Simulation summary

Calculations on mobile holes (h⁺) in BaCaZr₂O₆ (space group Imm2) with HSE06 + SOC yield a 300 K Seebeck coefficient when doped to 1e+18 carriers per cubic centimeter of 702 uV/K, a 300 K Seebeck coefficient when doped to 1e+19 carriers per cubic centimeter of 504 uV/K, a 300 K Seebeck coefficient when doped to 1e+20 carriers per cubic centimeter of 312 uV/K and a 300 K Seebeck coefficient when doped to 1e+21 carriers per cubic centimeter of 144 uV/K.
Calculations on mobile holes (h⁺) in Ga₂TaSbO₈ (space group Cmmm) with HSE06 + SOC yield a peak relaxation-time-normalized power factor at 300 K of 5.1 ×10¹⁰ W/(m K² s), a peak relaxation-time-normalized power factor at 600 K of 15 ×10¹⁰ W/(m K² s) and a peak relaxation-time-normalized power factor at 900 K of 31 ×10¹⁰ W/(m K² s).
Calculations on mobile holes (h⁺) in ScIrGe (space group Pnma) with HSE06 + SOC yield a 300 K Seebeck coefficient when doped to 1e+18 carriers per cubic centimeter of 17 uV/K, a 300 K Seebeck coefficient when doped to 1e+19 carriers per cubic centimeter of 19 uV/K, a 300 K Seebeck coefficient when doped to 1e+20 carriers per cubic centimeter of 40 uV/K and a 300 K Seebeck coefficient when doped to 1e+21 carriers per cubic centimeter of 38 uV/K.
With r2SCAN, we obtain for BaSr(O₂)₂ (space group C2/m) an ε_s of 16.7.
Calculations on mobile holes (h⁺) in Sr₂HfS₄ (space group Pbam) with HSE06 + SOC yield a peak relaxation-time-normalized power factor at 300 K of 4.3 ×10¹⁰ W/(m K² s), a peak relaxation-time-normalized power factor at 600 K of 14 ×10¹⁰ W/(m K² s) and a peak relaxation-time-normalized power factor at 900 K of 24 ×10¹⁰ W/(m K² s).
Calculations on Zn₂Co₃O₈ (space group P6₃mc) with r²SCAN+U and HSE06 (remark: signs depend on the cell's orientation) yield a piezo coefficient d15 of 0.6 pC/N, a piezo coefficient d31 of 0.6 pC/N and a piezo coefficient d33 of -0.4 pC/N.
Calculations on Gd4Hf3O12 (space group P-1) with r²SCAN and HSE06 yield a highest longitudinal-optic (LO) polar mode frequency of 710 cm⁻¹.
Calculations on TlP₅ (space group Pmc2₁) with r2SCAN yield a volume per atom of 23.8 Å³ per atom. As measured, it has a volume of 22.60 Å³/atom (diffraction).